DFT results

Task: estimate the DFT (PBEsol) result for Co2BeAl in Fm-3m, No. 225.
Answer: modulus of elasticity in shear 120 GPa and E 300 GPa

Task: estimate the RPBE result for the (111) facet of Os2Ga5Si in Pnnm, No. 58 (remark: on (111), nearest to Os).
Answer: RPBE energy barrier for dissociative chemisorption of H2(g) 0.04 eV

Task: estimate the a learned potential result for Fe2TiAl in Fm-3m, No. 225 (pair: Al Fe).
Answer: lowest two-atom swap energy from a machine-learned potential (MLIP-relaxed cells, no DFT relaxation) 1.22 eV and lowest alternative site-ordering energy with the crystal as zero, by MLIP on cells optimised with the MLIP and not DFT (smallest cells, or any cell when clearly below zero) 212 meV/atom

Task: estimate the r²SCAN+U result for La2CrO6 in C2/c.
Answer: volume 14.2 Å^3/atom
As measured, La2CrO6 (C2/c) has a volume of 14.26 Å³/atom (diffraction).

Q: What does DFT (r2SCAN) give for Zr24IrO47 in P1, No. 1?
A: The volume is 11.9 Å^3/atom.

Q: What does hybrid DFT (HSE06) give for MgHg4S5 in I-4m2, No. 119?
A: The calculated Eg (direct) is 0.96 eV and the calculated SOC-corrected band gap is 0.93 eV.

Task: estimate the DFT (r2SCAN) result for Fe8AuB8 in Pmmn, No. 59 (remark: the magnetic order is undecided).
Answer: net magnetization 0.92 μB/atom

Task: estimate the DFT (r2SCAN) result for the (317) facet of MgCdAs4 in F222, No. 22 (remark: may be polar).
Answer: surface energy γ 0.60 J m⁻²

Q: What does DFT (r2SCAN) give for the (001) facet of LiNi8Ga3O16 in P-4m2, No. 115 (slab: large)?
A: The r²SCAN adsorption energy of OH is 0.91 eV, the r²SCAN adsorption energy of OOH is 3.71 eV and the r²SCAN relative adsorption energy ΔΔE_ads(OH − OOH) is -2.79 eV.

Q: What does r²SCAN+rVV10 give for NaHoGe2Te4 in Pbam, No. 55 (remark: 4f levels left out)?
A: The calculated bandgap is 0.98 eV.

Task: estimate the RPA, on RPBE's structures result for the (010) facet of LuScMg4Rh4 in Cmmm, No. 65 (sites: 2).
Answer: adsorption energy of CO in the random phase approximation -0.04 eV

Task: estimate the DFT (r2SCAN) result for La2N3H3 in Fddd.
Answer: net magnetization 0.00 μB/atom

Q: What does hybrid DFT (HSE06) give for Na3CuTe2 in I4132?
A: The calculated bandgap is 3.01 eV.

Task: estimate the DFT (r2SCAN) result for Tl3LuAlCl15 in C2221, No. 20.
Answer: formation enthalpy -1.37 eV per atom

Task: estimate the r²SCAN+rVV10 result for CsBa6Ru2Ir3O18 in C2/m, No. 12.
Answer: net magnetization 0.07 μB/atom

Q: What does hybrid DFT (HSE06) give for Ag2ZnGeSe4 in I-42m?
A: The calculated Eg (direct) is 0.83 eV, the calculated SOC-corrected band gap is 0.74 eV, the mass density is 5.53 g/cm³ and the energy above the convex hull of competing phases is 31 meV/atom.

Task: estimate the optB86b-vdW result for K3NaCu4Se4 in P4mm, No. 99.
Answer: net magnetization 0.00 μB/atom

Q: What does DFT (r2SCAN) give for 3R-Ta2CS2?
A: The mass density is 8.91 g/cm³, the crystal binding energy relative to isolated atoms is 6.91 eV per atom and the DOS at the Fermi level is 0.139 per eV per atom.

Q: What does DFT (r2SCAN) give for LuCu in Cmcm?
A: The modulus of elasticity in shear is 20.9 GPa and the E is 57.7 GPa.

Task: estimate the DFT (r2SCAN) result for Ta7Sb2O in I4/mmm, No. 139.
Answer: volume 18.8 Å^3/atom

Task: estimate the DFT (r2SCAN) result for the (201) facet of TaWMoAl in Pmmm, No. 47.
Answer: E_vac − EF 4.47 eV

Task: estimate the r²SCAN+rVV10 result for Ra4Bi3 in I-43d, No. 220.
Answer: bulk elastic modulus 26 GPa

Q: What does DFT (r2SCAN) give for Lu14Si14O47 in C2/m, No. 12?
A: The formation enthalpy is -3.42 eV per atom.

Task: estimate the HSE06+D3 result for K3SbTe3 in R3m.
Answer: formation enthalpy -0.85 eV per atom